DFT results

crystal & space group & case & theory & remark & result & observed \\
\hline
AgMn2InTe4 & I-42m & - & DFT (PBEsol) & - & maximum atom-resolved spin moment 4.093 μ_B & - \\
Cu2ZnSiSSe3 & Cm & - & r2SCAN meta-GGA & - & calculated direct band gap 1.009 eV & - \\
AgGeP2 & I-42d & - & HSE06 hybrid DFT & - & volume 21 Å3/atom & - \\
Cs$_2$KMoBrF$_5$ & No. 107 & - & HSE06 hybrid DFT & - & lowest zone-center optical phonon frequency (negative if imaginary) 49.53 1/cm & - \\
Ba$_2$Pt$_3$Ga & No. 25 & - & PET-OMat-S (machine-learned potential) & - & bulk modulus K 59 GPa & - \\
LaPtNiAl & R3m & - & r2SCAN+rVV10 & - & formation energy per atom -0.8 eV/atom & - \\
CoSnCl$_4$F$_2$ & No. 2 & - & r2SCAN meta-GGA & - & isotropic aggregate V$_P$ 4.095 km s⁻¹; shear sound speed (polycrystalline) 2.445 km s⁻¹; θ$_D$ from the mean sound velocity 293.0 K & - \\
ZrSe$_3$ & No. 11 & +1% uniaxial strain along [010] & GFN1-xTB (tight binding) & - & lowest zone-center optical phonon frequency (negative if imaginary) 46.23 1/cm & - \\
TiVGe & No. 129 & - & DFT-LDA & doubtful: it includes the strain energy of another functional's geometry & formation energy per atom -0.6 eV/atom & - \\
Fr$_2$ZnF$_4$ & No. 139 & - & PET-MAD-S 1.6 (machine-learned potential) & - & bulk modulus K 33 GPa & - \\
Ti$_3$Ir$_2$Pt & No. 123 & +2.4% biaxial strain in the (001) plane, other dimensions held & r2SCAN meta-GGA & - & lowest zone-center optical phonon frequency (negative if imaginary) 53.96 1/cm & - \\
Mo$_4$AsP$_7$ & No. 156 & - & DFT (PBEsol) & - & shear sound speed (polycrystalline) 3.660 km s⁻¹; θ$_D$ from the mean sound velocity 479.2 K & - \\
Zn2TiSnO6 & R3 & on the lattice of Zn2TiGeO6 & PBE0+SOC & without LO-TO splitting & highest-frequency Γ mode without LO–TO splitting 840 1/cm & - \\
CoB & P63/mmc & - & PBEsol+DMFT & - & maximum long-time d-shell magnetic moment in the paramagnetic phase 0.066 μ_B; max. instantaneous d moment 1.398 μ_B; quasiparticle mass renormalization 1.219 & - \\
Hf2CdN & Cmcm & - & HSE06 hybrid DFT & - & volume 16 Å3/atom & - \\
TiSi2-type TiGe$_2$ & - & +1% biaxial strain in the (100) plane & MS-PBEl & - & volume 16 Å3/atom & unstrained TiGe2 (Fddd): volume = 15.97 Å³/atom (diffraction) \\
GeBi$_2$Te$_4$ & No. 166 & - & DD-r2SCANH & - & calculated VBM–CBM gap 0.9 eV & band gap = 0.18 eV \\
InGa$_3$As$_4$ & No. 38 & - & r2SCAN meta-GGA & - & D$_{calc}$ 5.080 g/cm³; average nearest-neighbor distance ⟨d$_{NN}$⟩ 2.472 Å; unit cell dimension a 4.084 Å; length of lattice vector b 9.889 Å; cell length c 10.10 Å; average distance from In to its 4 nearest neighbors 2.603 Å & - \\
Ga$_2$Al$_3$P$_3$As$_2$ & No. 44 & - & DFT (PBEsol) & - & lowest zone-center optical phonon frequency (negative if imaginary) 77.81 1/cm; average high-frequency dielectric constant 9.797; average lattice thermal conductivity at 300 K 29.01 W/m-K; isotropic average of the lattice thermal conductivity tensor at 300 K in the absence of isotopic disorder 29.37 W/m-K; n$_{avg}$ (long-wavelength limit, mean over directions) 3.130 & - \\
BaVPO$_6$ & No. 149 & - & PBEsol+DMFT & - & maximum long-time d-shell magnetic moment in the paramagnetic phase 0.000 μ_B; max. instantaneous d moment 1.433 μ_B & - \\
BeZn$_3$Te$_4$ & No. 121 & - & PET-OMat-S+D3(BJ) (machine-learned potential) & - & volume 26 Å3/atom & - \\
PdPtGe & No. 129 & - & SevenNet-0 (machine-learned potential) & - & stiffness matrix element C11 172.7 GPa; stiffness matrix element C12 149.4 GPa; stiffness matrix element C13 142.6 GPa; stiffness matrix element C33 230.7 GPa; stiffness matrix element C44 -77.14 GPa & - \\
ScIr2In & P4/mmm & - & r2SCAN meta-GGA & - & calculated VBM–CBM gap 0.0 eV & - \\
CdZn$_3$S$_4$ & No. 38 & - & r2SCAN meta-GGA & - & volume 22 Å3/atom & - \\
B19 TiPd & Pmma & -1.2% biaxial strain in the (100) plane & HSE12 & - & average DOS within approximately ±0.2 eV of the Fermi level 0.724 states/eV per atom; average electron speed at the Fermi level 4.541 10⁵ m/s; strain energy 3.333 meV atom⁻¹; mean in-plane stress σ$_∥$ (positive = tensile) -2.623 GPa & - \\
CaNi$_2$Si & No. 194 & - & AM05 & - & volume 16 Å3/atom & volume = 17.16 Å³/atom (diffraction) \\
Nb5Ta2 & R-3m & - & DFT (PBEsol) & - & average DOS within approximately ±0.2 eV of the Fermi level 1.437 states/eV per atom; isotropic shear modulus μ (Hill approximation) 44.48 GPa; polycrystalline Young's modulus (Hill) 123.8 GPa; stiffness matrix element C11 247.4 GPa; stiffness matrix element C12 152.0 GPa; stiffness matrix element C13 169.0 GPa & - \\
Ti2HgCl4 & C2/m & at 1.5 GPa & r2SCAN+D3(BJ) & without LO-TO splitting & highest-frequency Γ mode without LO–TO splitting 406 1/cm & - \\
Cd$_3$Zn$_4$S$_7$ & No. 160 & - & PET-OMat-S (machine-learned potential) & - & lowest zone-center optical phonon frequency (negative if imaginary) 27.51 1/cm; average lattice thermal conductivity at 300 K 7.646 W/m-K; lattice thermal conductivity perpendicular to the c axis at 300 K 7.749 W/m-K; κ$_L$ along the c axis at 300 K 7.439 W/m-K; isotropic average of the lattice thermal conductivity tensor at 300 K in the absence of isotopic disorder 7.924 W/m-K & - \\
Ru$_2$W$_2$CN & No. 119 & - & TPSS & - & average DOS within approximately ±0.2 eV of the Fermi level 0.873 states/eV per atom & - \\
27R-SiC & - & +1.6% biaxial strain in the (0001) plane & r2SCAN meta-GGA & - & calculated VBM–CBM gap 2.3 eV & unstrained SiC (6H, P63mc): band gap = 3.0 eV (300 K) \\
HfSiO$_4$ & No. 30 & on the lattice of SiGeO4 & r2SCAN+D3(BJ)-ATM & without LO-TO splitting & highest-frequency Γ mode without LO–TO splitting 1133 1/cm & unstrained HfSiO4 (I41/amd): highest zone-centre phonon = 1018 cm⁻¹ (Raman spectroscopy) \\